Calculated properties

DFT-HSE06 run on BaSrCa2Zn2Te6 (Amm2) finished: mean electron effective mass = 0.35 m_e
TM run on hexagonal barium bromide, uniaxial strain ∥ [1-100]: -1.5% finished: energy relative to the unstrained cell = 0.878 meV/atom, uniaxial stress, positive in tension = -0.548 GPa
r²SCAN+SOC run on ordered MgS0.25Te0.75 (R3m, #160) finished: hole mass (harmonic mean over directions) = 0.462 m_e
GFN1-xTB (tight binding) run on GeSi11 (Pmm2, #25) (remark: without LO-TO splitting) finished: highest zone-center phonon frequency = 441 cm-1
BLYP run on LiO (P42/mnm), +0.8% uniaxial strain along [100] finished: volume = 10.2 Å³/atom; vs measured: unstrained LiO (P63/mmc): volume = 8.47 Å³/atom (diffraction)
DFT-PBEsol run on Ga3AlPAs3 (R3m, #160), at p = 2 GPa finished: calculated band gap = 1.10 eV
DFT (LDA) run on BaRh2P2 (I4/mmm, #139) finished: volume = 18.8 Å³/atom
DFT-PBEsol run on Zr2Ni2Sn (Cmmm, #65) finished: formation energy = -0.60 eV/atom
optPBE-vdW run on NbAgCu4 (F-43m, #216) finished: calculated band gap = 0.00 eV
PET-OMAD-S (machine-learned potential) run on alpha-PbBiVO5, uniaxial strain ∥ [001]: -1% finished: volume = 15.5 Å³/atom
DFT-r2SCAN run on LiAgSO4 (I-4, #82) finished: volume = 13.8 Å³/atom
HISS run on CsMg4PAs2 (P4/mmm) finished: calculated band gap = 2.21 eV